Computed values

NaO [C2/m] was studied in r2SCAN meta-GGA, where its volume per atom equals 13.5 Å³ per atom. In the lab, NaO (P-62m) shows a volume of 12.48 Å³/atom (diffraction).
LaAuCo2 [R3m] was studied in HSE06 hybrid DFT (remark: doubtful: it relaxed to a cell whose proportions differ from the given one's by over 8%), where its formation energy equals -0.31 eV atom⁻¹.
ZnZr₃N₄ [I4/mmm] (using the MgZr₃N₄ cell parameters) was studied in DFT (PBEsol), where its 300 K lattice-scattering resistivity in the basal plane equals 20.81 uOhm cm, its ρc (phonon-limited, 300 K) equals 52.22 uOhm cm, its dimensionless electron–phonon coupling λel-ph equals 0.671 and its conduction-electron mean free path at 300 K equals 5.049 nm.
Ta₄WV [P4/mmm] was studied in r2SCAN meta-GGA, where its D(E) averaged from about 0.2 eV below to about 0.2 eV above EF equals 1.171 states/eV per atom.
Al3SnCu2 [Fmm2] was studied in DFT (PBEsol), where its longitudinal sound velocity vl (polycrystalline) equals 5.480 km s⁻¹, its vt (polycrystal) equals 3.042 km s⁻¹ and its θD from elastic constants equals 402.0 K.
Ar [Pm-3n] was studied in r2SCAN+D3(BJ) (remark: doubtful: two programs disagree under rVV10), where its volume per atom equals 39.6 Å³ per atom.
Within HSEsol, LaIrCu [Imma] is found to have a D(E) averaged from about 0.2 eV below to about 0.2 eV above EF of 0.285 states/eV per atom.
Zr₂TiMo₃N₆ [P312] was studied in PET-OMat-S (machine-learned potential), where its volume per atom equals 10.8 Å³ per atom.
Within PET-MAD-S 1.6 (machine-learned potential), Sr₂Zn₃Al₅ [P-4m2] is found to have a bulk modulus of 56 GPa.
Within rSCAN, Ba₂LaTaO₆ [R-3] is found to have a calculated band gap of 3.97 eV.
Ta₃In [P4/mmm] (+1.2% (100) biaxial strain) was studied in HSE06 hybrid DFT (remark: without LO-TO splitting), where its top zone-centre optical mode equals 183 1/cm.
Within r2SCAN meta-GGA, SrHfO3 [R-3] is found to have a low-frequency dielectric constant of 12.5. In experiments on SrHfO3 (Pnma), the static permittivity is 31 (ceramic, at 1 MHz).